{"formula": "FeNi₃", "sg": "P4/mmm", "xc": "DFT (PBEsol)", "remark": "not the ground state", "volume per atom [Å³/atom]": 10.6, "lab value": "FeNi3 (Pm-3m): volume 11.14 Å³/atom (diffraction)"}